First-principles data

When GeSc₂SeTe₃ in Imm2 is calculated with AM05 (remark: doubtful: it includes the strain energy of another functional's geometry), the formation energy per atom is -0.90 eV per atom.
When In₅GaAs₆ in Cm (+1.2% (001) biaxial strain) is calculated with r2SCAN, the E_strain is 2.918 meV/atom and the half-trace of the in-plane stress tensor (compression negative) is 1.430 GPa.
When ordered Cd₀.₂₅Hg₀.₇₅Se in P4̄3m (-1% (001) biaxial strain) is calculated with Stillinger-Weber (force field) (remark: without LO-TO splitting), the maximum zone-center phonon frequency (no LO-TO splitting) is 235 cm⁻¹.
We ran Stillinger-Weber (force field) on an isolated sheet of WS₂ (uniaxial ε = +4.5% along the shortest lattice translation) and found that its E_strain is 20.42 meV/atom and its uniaxial membrane stress (negative in compression) is 4.988 N/m.
We ran CHGNet 0.3.0 (machine-learned potential) on SnGeSi in Imm2 (-0.8% (100) biaxial strain) (remark: doubtful: it relaxed to a cell whose proportions differ from the given one's by over 8%) and found that its average volume per atom is 26.3 A^3/atom.
When Cd2SSe in P3m1 is calculated with HSE06@PBE, the theoretical direct band gap is 1.390 eV.
When ordered InP₀.₂₅As₀.₂₅Sb₀.₅ in I4̄ is calculated with PET-OMat-S (machine-learned potential) (remark: without LO-TO splitting), the maximum zone-center phonon frequency (no LO-TO splitting) is 282 cm⁻¹.
We ran Stillinger-Weber (force field) on ordered HgS₀.₇₅Te₀.₂₅ in P4̄m2 (ordered, space group Pmm2) and found that its average volume per atom is 27.0 A^3/atom.
When GaAlO3 in I4/mcm is calculated with revPBE, the theoretical band-gap energy is 0.67 eV. Measurements on GaAlO3 (alloy, R-3c) find a band gap of 6.45 eV (film, XPS energy-loss onset).
When sperrylite (PtAs₂) is calculated with r2SCAN, the isotropic shear modulus μ (Hill approximation) is 98.67 GPa, the modulus of elasticity (Hill average) is 243.8 GPa, the second-order elastic constant C11 is 333.1 GPa, the second-order elastic constant C12 is 64.04 GPa and the second-order elastic constant C44 is 80.03 GPa.
We ran PBEsol on ordered Ba₀.₅Sr₀.₅HfO₃ in R3m (cell parameters taken from BaSrTi₂O₆) and found that its me* is 0.41 mₑ.
We ran PBEsol on HfWB in P3m1 (cell parameters taken from HfWC) and found that its K0 is 243 GPa.
When AsAlNP in R3m is calculated with PET-MAD-S 1.6 (machine-learned potential), the average volume per atom is 16.7 A^3/atom.
We ran BKS (force field) on low quartz (SiO₂) and found that its average volume per atom is 12.7 A^3/atom. Experiment gives it a volume of 12.56 Å³/atom (diffraction).
When Ni2Ge in P63/mmc (at 1.5 GPa) is calculated with r2SCAN, the electronic DOS in a window of about ±0.2 eV centered on the Fermi energy is 0.582 states/eV per atom.
When TaCu in Pm3̄m (initialized in the P4/mmm phase) is calculated with MS2 (remark: doubtful), the electronic DOS in a window of about ±0.2 eV centered on the Fermi energy is 0.420 states/eV per atom and the average Fermi velocity is 3.689 10⁵ m/s.
When Pb₂FeNbO₆ in Amm2 is calculated with PBEsol, the electronic DOS in a window of about ±0.2 eV centered on the Fermi energy is 0.257 states/eV per atom, the spin polarization ratio near the Fermi energy is -59.05 % and the largest atomic spin magnetic moment is 3.577 μB. In the lab, PbFe0.5Nb0.5O3 (alloy, rhombohedral perovskite, R3) shows an ordered moment of 2.55 μB (polycrystal, for Fe, 4.2 K, neutron diffraction).
We ran PBE on SrCaDySbO₆ in F4̄3m and found that its length of lattice vector a is 8.367 Å, its theoretical density is 5.760 g/cm³ and its average nearest-neighbor distance is 2.204 Å.
We ran PBEsol on NaAs in P212121 (at 4 GPa) (remark: doubtful: the cell may not be fully relaxed) and found that its lattice parameter b is 5.915 Å and its length of lattice vector c is 10.03 Å.
When a sheet of Sb2Te3 (+4% uniaxial strain in its plane, at right angles to a shortest lattice vector) is calculated with HSE06@PBE, the theoretical band-gap energy is 1.10 eV.
When ScBN₂ in P6̄m2 is calculated with rev-vdW-DF2, the wavenumber of the lowest-lying optical phonon at the Brillouin zone centre (negative if imaginary) is -448.4 cm⁻¹.
When TaNbSe5 in Imma is calculated with MACE-MPA-0 (machine-learned potential), the formation energy per atom is -0.44 eV per atom.
When ordered ZnSi₀.₅Ge₀.₅N₂ in Pc (-1% (001) biaxial strain) is calculated with PBEsol, the length of lattice vector a is 5.058 Å, the lattice parameter b is 5.289 Å, the length of lattice vector c is 8.126 Å, the theoretical density is 5.603 g/cm³, the average nearest-neighbor distance is 1.826 Å and the smallest first-neighbour distance of zinc is 2.008 Å.
When ScTaO₄ in P2₁ is calculated with PBEsol, the formation energy per atom is -3.28 eV per atom.
When ordered SnS₀.₅Se₀.₅ in R3̄m (-3% biaxial strain in (101̄0), no Poisson relaxation) is calculated with PBE, the average nearest-neighbor distance is 2.881 Å, the smallest first-neighbour distance of selenium is 2.947 Å and the d_max from Se to its first coordination shell is 2.985 Å.
We ran r2SCAN on Mn₃Co₂PtGe₆ in Cmmm (remark: doubtful: it includes the strain energy of another functional's geometry) and found that its formation energy per atom is -0.08 eV per atom.
We ran PBEsol on Co₃Ge₂ in P6̄m2 and found that its average volume per atom is 12.5 A^3/atom.
When HfVN₂ in P6̄m2 is calculated with PBE, the formation energy per atom is -1.17 eV per atom.
When 2H-GaSb is calculated with r2SCAN, the average volume per atom is 28.7 A^3/atom.
We ran PBEsol on Mg₃SnO in Pm3̄m and found that its isotropic shear modulus μ (Hill approximation) is 49.79 GPa, its modulus of elasticity (Hill average) is 122.3 GPa, its second-order elastic constant C11 is 134.4 GPa, its second-order elastic constant C12 is 45.42 GPa and its second-order elastic constant C44 is 53.66 GPa.
When B₃BiAsSb in P3m1 is calculated with PBE, the me* is 0.17 mₑ.
We ran HSE06@PBE on LaYAl2O6 in I-42m (-0.5% biaxial strain in the (001) plane) and found that its theoretical band-gap energy is 5.38 eV.